DFT results

Mg5S3Te2 (space group R3m); PBE; formation energy: -1.15 eV per atom
Zr<sub>2</sub>Mo<sub>5</sub>CrN<sub>8</sub> (space group P2/m, No. 10), +2.4% equibiaxial strain in (001); PBEsol; longest distance from Zr to its first shell of neighbours: 2.287 Å; strain normal to the (001) plane: -1.195 %
Cu<sub>4</sub>GaAsO<sub>8</sub> (space group I-4m2, No. 119); LDA (remark: doubtful: it includes the strain energy of another functional's geometry); formation energy: -1.01 eV per atom
Mo2SSe3, sheet; HSE06@PBE (remark: doubtful); ionization energy: 5.36 eV
ordered TaAs<sub>0.5</sub>P<sub>0.5</sub> (space group Imm2, No. 44), -3% biaxial strain in (001), no Poisson relaxation; PBE; density of states within about 0.2 eV of the Fermi level: 0.130 states/eV per atom; energy relative to the unstrained cell: 48.80 meV/atom; mean in-plane stress, positive in tension: -16.53 GPa
Al2GaInSe6 (space group Cm), +2.4% biaxial (001) strain at constant perpendicular cell length; GLLB-SC (remark: doubtful); hole mass (harmonic mean over directions): 0.824 m_e
ZrSnSi<sub>2</sub>O<sub>8</sub> (space group Immm, No. 71); r2SCAN; electron effective mass: 0.38 electron masses
Mg<sub>2</sub>ZrSiO<sub>6</sub> (space group R3, No. 146); rigid-ion Morse (force field); bulk modulus: 158 GPa
GeBiGaSe<sub>4</sub> (space group I-4m2, No. 119); PBE; density of states within about 0.2 eV of the Fermi level: 0.156 states/eV per atom
cubic Mg<sub>2</sub>Sn, +4.5% [001]/[110] shear strain; optB88-vdW (remark: doubtful: differences from other cells or methods may come from unequal k-meshes, smearings or other settings); lowest optical phonon at the zone centre (negative if imaginary): 173.1 cm⁻¹
α-Ta, under 20 GPa pressure; PBE; density of states within about 0.2 eV of the Fermi level: 1.228 states/eV per atom; mean Fermi velocity: 6.549 10⁵ m/s; Drude plasma energy (mean over directions): 9.622 eV; resistivity times mean free path, ρλ (mean over directions): 3.935 10⁻¹⁶ Ω m²; vs measured: Ta (Im-3m) at ambient pressure: plasma energy = 7.2 eV (295 K, Drude fit)
Si4GeC2Sn (space group Pm), +3% biaxial strain in the (100) plane; SevenNet-0 (machine-learned potential); volume: 16.8 Å³ per atom